GFN1-xTB (tight binding) run on Pt finished: c11 = 198.4 GPa, c12 = 191.2 GPa, c44 = -24.16 GPa; vs experiment: C11 346.7 GPa (cubic, single crystal), C12 250.7 GPa (single crystal, 300 K), C44 77 GPa (extrapolated to 0 K)
PBEsol run on MoZr₃N₄ [Cmmm, #65] (remark: without LO-TO splitting) finished: highest optical phonon frequency at Γ = 552 1/cm
PBEsol run on AlLuO₃ [R3c, #161], (0001) in-plane biaxial strain of +1.6% finished: a = 5.303 Å, c-axis lattice parameter = 12.58 Å, crystal density = 8.130 g/cm3, ⟨dNN⟩ = 1.958 Å, shortest Lu–neighbor distance in the first coordination shell = 2.204 Å, strain along the (0001) plane normal = -1.310 %; vs experiment: unstrained AlLuO3 (perovskite, Pnma): density 8.34 g/cm³ (single crystal)
rev-vdW-DF2 run on MnPS₃ [C2/m, #12], (001) in-plane biaxial strain of +1.6% finished: magnetization M = 0.00 Bohr magnetons per atom
PBE run on ordered LiCl₀.₅Br₀.₅ [R-3m, #166] finished: a = 3.773 Å, c-axis lattice parameter = 18.46 Å, crystal density = 2.830 g/cm3, ⟨dNN⟩ = 2.644 Å, shortest Cl–neighbor distance in the first coordination shell = 2.620 Å, longest Cl bond length in the first coordination shell = 2.620 Å
PBEsol run on NbTaLi₂O₆ [I4mm, #107], (001) in-plane biaxial strain of -0.75% finished: total energy per atom referenced to zero strain = 1.218 meV/atom, mean in-plane stress (negative in compression) = -2.070 GPa
LDA run on CuAl3 [P4/mmm] finished: E_form = -0.11 eV atom⁻¹
r2SCAN run on ordered Ga₀.₅In₀.₅N [P-4m2, #115], at 1.5 GPa (remark: without LO-TO splitting) finished: highest optical phonon frequency at Γ = 636 1/cm